Calculated properties

Compound, Symmetry, System, experiment, Theory, Remark, Result
RuVCoGa, F4̄3m, on the lattice of RuFeCoGa, "unstrained RuVCoGa (alloy, Pm-3m): saturation moment per atom = 0.21 μB (5 K, VSM magnetisation isotherm up to 40 kOe)", r²SCAN+rVV10, -, net magnetic moment 0.25 μB per atom
In₂Ga₂BAs₅, Cm, +2% uniaxial strain along [100], -, hybrid DFT (HSE06), -, longest distance from In to its first shell of neighbours 2.669 Å; mean transverse strain -0.316 %
Mn₄Ru₈SbAs₃, Pm3̄m, -2.25% uniaxial strain along [001], -, vdW-DF, -, density of states within about 0.4 eV of the Fermi level 0.600 states/eV per atom; spin polarisation near the Fermi level 76.91 %; largest spin moment on one atom 3.355 μB
Hf₆ZrTiN₂, P4/mmm, -, -, SevenNet-l3i5 (machine-learned potential), -, bulk modulus 123 GPa
AgCuHgGeTe₄, Ama2, -, -, N12, doubtful: it includes the strain energy of another functional's geometry, formation energy -0.04 eV per atom
Ba₂SrZr₂SnO₉, P3̄m1, -, -, HSEsol, -, calculated smallest direct gap 5.661 eV
Si₂C₃, C2/m, -, -, DFT (PBEsol), -, hole mass (harmonic mean over directions) 0.412 m_e; median energy of the optical transitions 5.501 eV
Co7Ag, P-6m2, -, -, DFT (r2SCAN), -, density of states within about 0.2 eV of the Fermi level 0.757 states/eV per atom; spin polarisation near the Fermi level -68.46 %; largest spin moment on one atom 1.851 μB
Li₃BiO₄, P2/c, -, -, DFT (PBEsol), doubtful, hole mass (harmonic mean over directions) 1.783 m_e
W₃Se₂Te₄, P3m1, -1.6% uniaxial strain along [1-100], -, SCAN, -, calculated smallest direct gap 0.425 eV
HfZrSbAs, P3m1, -, -, mBEEF, -, formation energy -0.97 eV per atom
LiAuBr₂, R3̄m, -, -, r²SCAN50, -, calculated band gap 6.70 eV
InSbF6, R-3, -, -, SevenNet-l3i5 (machine-learned potential), -, formation energy -2.30 eV per atom
FeCSi, C2/m, spins alternating (010) planes, -, WC, -, net magnetic moment 0.00 μB per atom
ZrAgGe₂, P4/nmm, -, -, DFT (r2SCAN), -, elastic constant C33 159.7 GPa; elastic constant C44 68.52 GPa; Poisson's ratio (Hill average) 0.263; longitudinal speed of sound in a polycrystal 5.058 km/s; transverse speed of sound in a polycrystal 2.867 km/s; elastic Debye temperature 361.8 K
YNiIn, C2/m, -, -, r²SCAN+rVV10, doubtful: it includes the strain energy of another functional's geometry, formation energy -0.54 eV per atom
tetragonal CaTiO₃, I4/mcm, -1.5% biaxial strain in the (001) plane, "unstrained CaTiO3 (orthorhombic phase II, Pnma): density = 4.1 g/cm³ (298 K); unstrained CaTiO3 (tetragonal, I4/mcm): a = 5.498, c = 7.783 Å (high-temperature phase, between 1498 and 1634 K)", DFT (r2SCAN), -, lattice constant a 5.292 Å; lattice constant c 7.871 Å; density 4.096 g/cm³; mean distance to the nearest neighbour 2.034 Å; shortest distance from Ti to its first shell of neighbours 1.928 Å; longest distance from Ti to its first shell of neighbours 1.968 Å
BaCr2O5, Pmmn, +4.5% uniaxial strain along [001], -, r²SCAN+rVV10, -, volume 14.0 Å³ per atom
Ag₅Sn₂, P1̄, +0.8% biaxial strain in the (010) plane, -, TM, -, density of states within about 0.2 eV of the Fermi level 0.321 states/eV per atom
CaVO2H, P4/mmm, -, -, DFT (r2SCAN), -, largest spin moment on one atom 1.622 μB
cyclododecasulfur (S), -, +1.5% biaxial strain in the (001) plane, -, rev-vdW-DF2, -, "hole mass (harmonic mean over directions) 1.208 m_e; energy relative to the unstrained cell 0.684 meV/atom; mean in-plane stress, positive in tension 0.352 GPa"
Co₃CuAl₄, Pmmm, -, -, PBEsol+DMFT, -, largest lasting moment of a d shell in the paramagnet 0.295 μB; largest instantaneous moment of a d shell 1.343 μB; mass enhancement of the quasiparticles 1.516
Mg₂RhAl₃, R3̄m, at 10 GPa, -, DFT (PBEsol), -, density of states within about 0.2 eV of the Fermi level 0.310 states/eV per atom
Ti₂HgBr₄, C2/m, -, -, r²SCAN+rVV10, -, formation energy -1.25 eV per atom